Within PBEsol, monoclinic CsK₂La₃S₆ in C2/m is found to have a density of 3.838 g/cm³, a mean distance to the nearest neighbour of 2.972 Å, a lattice constant a of 7.387 Å, a lattice constant b of 12.79 Å, a lattice constant c of 7.904 Å and a β of the conventional cell of 108.2 °.
Within PBEsol, delta-titanium(III) nitride (at 3 GPa) is found to have a phonon-limited resistivity at 300 K of 13.5 μΩ cm. As measured, TiN (Fm-3m) at ambient pressure has a resistivity of 25 μΩ cm (bulk).
tetragonal dinickel boride in I4/mcm was studied in PBEsol, where its density of states within about 0.2 eV of the Fermi level equals 0.604 states/eV per atom, its shear modulus (Hill average) equals 112.5 GPa, its Young's modulus (Hill average) equals 297.6 GPa, its elastic constant C11 equals 444.4 GPa, its elastic constant C12 equals 232.2 GPa and its elastic constant C13 equals 189.7 GPa.
Within PET-OMAD-S (machine-learned potential), HgAl2S4 in I-4 is found to have an elastic constant C44 of 30.74 GPa, a Poisson's ratio (Hill average) of 0.262, a longitudinal speed of sound in a polycrystal of 4.129 km/s, a transverse speed of sound in a polycrystal of 2.345 km/s and an elastic Debye temperature of 276.5 K.
AlB2-type niobium diboride was studied in LAK, where its density of states within about 0.2 eV of the Fermi level equals 0.340 states/eV per atom and its mean Fermi velocity equals 8.453 10⁵ m/s.
trigonal ZrSiC₂ in P3m1 ((0001) plane strained biaxially by -3%) was studied in r2SCAN, where its energy relative to the unstrained cell equals 20.00 meV/atom and its mean in-plane stress, positive in tension equals -8.355 GPa.
rock-salt TiC in Fm-3m was studied in PBEsol, where its density of states within about 0.4 eV of the Fermi level equals 0.163 states/eV per atom, its Drude plasma energy (mean over directions) equals 3.594 eV and its resistivity times mean free path, ρλ (mean over directions) equals 23.55 10⁻¹⁶ Ω m².
Within WC, strontiofluorite (strontium difluoride) ((110) plane strained biaxially by +1.5%) is found to have an energy relative to the unstrained cell of 2.653 meV/atom and a mean in-plane stress, positive in tension of 1.792 GPa.
tetragonal TiSiC₂ in P4̄m2 ((110) plane strained biaxially by -0.8%) was studied in LDA (VWN), where its calculated smallest direct gap equals 0.341 eV.
Within PET-OMAD-S (machine-learned potential), rhombohedral CaHg in R3̄m is found to have a bulk modulus of 39 GPa.
Within PBEsol, tetragonal indium metal in I4/mmm (uniaxial strain ε = +1.2% along [100]) is found to have a calculated band gap of 0.00 eV. In experiments on unstrained In (I4/mmm), the band gap is 0 eV (a metal, no gap).
Within PBEsol, fluorite-type lanthanum dihydride in Fm3̄m ((001) plane strained biaxially by -1.5%) is found to have a resistivity times mean free path, ρλ (in the basal plane) of 16.18 10⁻¹⁶ Ω m², a resistivity times mean free path, ρλ (along c) of 17.36 10⁻¹⁶ Ω m², an energy relative to the unstrained cell of 1.760 meV/atom and a mean in-plane stress, positive in tension of -1.263 GPa.
Within PET-OMat-S (machine-learned potential), MgAgAs-type ScAuSn (at 0.5 GPa) is found to have a volume of 22.9 Å³ per atom. Experimentally, ScAuSn (F-43m) at ambient pressure has a volume of 22.04 Å³/atom (diffraction).
wurtzite ZnSe in P63mc was studied in LDA, where its calculated band gap equals 1.13 eV. As measured, ZnSe (P63mc) has a band gap of 2.8 eV (wurtzite, 300 K, direct).
Within PBE, sylvite (muriate of potash) is found to have an electron effective mass of 0.46 electron masses. Experiment gives KCl (Fm-3m) an electron mass of 0.922 m_e (polaron mass, low temperature, cyclotron resonance).
Within MACE-MPA-0 (machine-learned potential), Zr2RuC in P63/mmc is found to have a volume of 15.7 Å³ per atom.